Computed values

1. Cs2AgAsSe4 (Fddd): r2SCAN+rVV10 mean atomic volume 34 Å3/atom
2. B1 cerium phosphide: DFT-r2SCAN mean atomic volume 26 Å3/atom; vs observed: volume 25.63 Å³/atom (diffraction)